First-principles data

1. tungsten(VI) oxide (P6/mmm): r²SCAN+rVV10 volume per atom 11 Å³/atom; vs experiment: WO3 (P21/c): volume = 13.24 Å³/atom (diffraction)